Computed values

Ge₅Si₃ [P3m1], Al-for-Ge substitution (site 2 of 5), 1 in 20 | DFT-r2SCAN | a-axis lattice constant: 3.933 angstrom | unit cell dimension c: 12.96 angstrom | average bond length at the dopant site (4 nearest neighbors): 2.430 angstrom | volume change per atom: 0.336 %
NbWAlC [P6₃mc] | DFT-r2SCAN | a-axis lattice constant: 3.053 angstrom | unit cell dimension c: 13.68 angstrom
KICl₂ [P2₁/c] | DFT-PBEsol | a-axis lattice constant: 8.354 angstrom | b-axis lattice constant: 10.91 angstrom | unit cell dimension c: 12.04 angstrom
CoNiGeSi [Pmc2₁] | DFT-PBEsol | a-axis lattice constant: 3.238 angstrom | b-axis lattice constant: 5.781 angstrom | unit cell dimension c: 5.227 angstrom | density ρ: 7.412 g cm⁻³ | average nearest-neighbor distance ⟨d_NN⟩: 2.279 angstrom | minimum interatomic distance: 2.245 angstrom
Al₁₃Os₄ [C2/m], Cd-for-Al substitution (site 1 of 7), 7.69% Cd | DFT-PBE | a-axis lattice constant: 18.21 angstrom | b-axis lattice constant: 4.203 angstrom | unit cell dimension c: 7.801 angstrom | average bond length at the dopant site (10 nearest neighbors): 2.939 angstrom | volume change per atom: 2.381 %
MgCdSSe [P3m1] | DFT-PBE | a-axis lattice constant: 4.210 angstrom | unit cell dimension c: 6.868 angstrom | density ρ: 3.903 g cm⁻³ | average nearest-neighbor distance ⟨d_NN⟩: 2.553 angstrom | minimum interatomic distance: 2.518 angstrom
RbLuOS [R3m] | DFT-PBE | a-axis lattice constant: 3.683 angstrom | unit cell dimension c: 21.59 angstrom | density ρ: 6.059 g cm⁻³ | average nearest-neighbor distance ⟨d_NN⟩: 2.615 angstrom | minimum interatomic distance: 2.343 angstrom
HfVN₂ [P6̄m2] | DFT-r2SCAN | a-axis lattice constant: 3.579 angstrom | unit cell dimension c: 4.323 angstrom
Ge₂Si [P3m1], under +4.5% of biaxial strain in the (0001) plane ({111} on the underlying cubic axes) | DFT-PBEsol | a-axis lattice constant: 4.138 angstrom | unit cell dimension c: 9.517 angstrom
In₆GaSb₇ [R3m] | DFT-PBE | a-axis lattice constant: 4.652 angstrom | unit cell dimension c: 79.76 angstrom
LiSr₃SbO₆ [R3̄c], Mn-for-Li substitution, 1 in 4 | DFT-PBE | a-axis lattice constant: 9.914 angstrom | unit cell dimension c: 11.41 angstrom | average bond length at the dopant site (6 nearest neighbors): 2.300 angstrom | volume change per atom: 1.550 %
ZrTiSi₄ [F222], Hf-for-Zr substitution, 1 in 6 | DFT-PBE | a-axis lattice constant: 4.963 angstrom | b-axis lattice constant: 8.500 angstrom | unit cell dimension c: 8.791 angstrom | average bond length at the dopant site (10 nearest neighbors): 2.762 angstrom | volume change per atom: -0.256 %
Ta₃CN₂ [R32], Ti-for-Ta substitution, 1 in 12 | DFT-r2SCAN | a-axis lattice constant: 5.142 angstrom | unit cell dimension c: 8.573 angstrom | average bond length at the dopant site (6 nearest neighbors): 2.231 angstrom | volume change per atom: -0.629 %
CdGeAs2 [Aem2], Sb substituting for Ge (site 2 of 2), 25% Sb | DFT-r2SCAN | a-axis lattice constant: 8.429 angstrom | b-axis lattice constant: 8.837 angstrom | unit cell dimension c: 11.33 angstrom | average bond length at the dopant site (4 nearest neighbors): 2.673 angstrom | volume change per atom: 3.313 %
bcc Fe [Im3̄m] | DFT-PBE | a-axis lattice constant: 2.840 angstrom | density ρ: 8.094 g cm⁻³ | average nearest-neighbor distance ⟨d_NN⟩: 2.460 angstrom | mean separation ⟨d⟩ between iron and its 8 closest neighbors: 2.460 angstrom [measured: a = 2.866 Å (bcc, ferrite phase in carbon steel), density = 7.87 g/cm³ (α)]
In₆As₅Sb [Pm], Cd-for-In substitution (site 3 of 6), 16.7% Cd | DFT-PBE | a-axis lattice constant: 7.683 angstrom | b-axis lattice constant: 4.381 angstrom | unit cell dimension c: 10.88 angstrom | average bond length at the dopant site (4 nearest neighbors): 2.676 angstrom | volume change per atom: -0.598 %
La₃AgSiS₇ [P6₃] | DFT-r2SCAN | a-axis lattice constant: 10.49 angstrom | unit cell dimension c: 5.816 angstrom | density ρ: 4.660 g cm⁻³ | average nearest-neighbor distance ⟨d_NN⟩: 2.429 angstrom | mean separation ⟨d⟩ between silicon and its 4 closest neighbors: 2.129 angstrom [measured: a = 10.421, c = 5.785 Å (293 K, diffraction)]
AlBNSb [R3m] | DFT-PBEsol | a-axis lattice constant: 3.396 angstrom | unit cell dimension c: 17.34 angstrom | density ρ: 4.995 g cm⁻³ | average nearest-neighbor distance ⟨d_NN⟩: 1.842 angstrom | minimum interatomic distance: 1.566 angstrom
zincblende GaAs [F4̄3m], Al-for-Ga substitution, 1 in 16 | DFT-PBE | a-axis lattice constant: 5.766 angstrom | average bond length at the dopant site (4 nearest neighbors): 2.484 angstrom | volume change per atom: -0.103 %
WMoS₄ [P3̄m1] | PBE+D3(BJ) | a-axis lattice constant: 3.152 angstrom | unit cell dimension c: 24.24 angstrom
Sc₃InN₄ [C2/m] | DFT-PBE | a-axis lattice constant: 10.68 angstrom | b-axis lattice constant: 3.239 angstrom | unit cell dimension c: 5.592 angstrom | density ρ: 5.326 g cm⁻³ | average nearest-neighbor distance ⟨d_NN⟩: 2.244 angstrom | β (conventional cell): 99.74 °
Sc₂Se₂Te [R3m], P-for-Se substitution (3-fold site), under -1% of biaxial strain in the (0001) plane, 12.5% P | PBE+D3(BJ) | a-axis lattice constant: 3.841 angstrom | unit cell dimension c: 28.29 angstrom | average bond length at the dopant site (3 nearest neighbors): 2.485 angstrom | volume change per atom: -0.837 %
tetradymite-type Bi₂SeTe₂ [R3̄m] | r²SCAN+D3(BJ) | a-axis lattice constant: 4.303 angstrom | unit cell dimension c: 30.81 angstrom | density ρ: 7.584 g cm⁻³ | average nearest-neighbor distance ⟨d_NN⟩: 3.053 angstrom | mean interlayer d-spacing: 10.27 angstrom [measured: a = 4.28, c = 29.86 Å (tetradymite type, hexagonal axes), density = 7.5 g/cm³ (kawazulite)]
pyrite-type PtSb2 [Pa-3], Cu substituting for Pt, 1 in 8 | DFT-r2SCAN | a-axis lattice constant: 6.501 angstrom | average bond length at the dopant site (6 nearest neighbors): 2.680 angstrom | volume change per atom: -0.031 %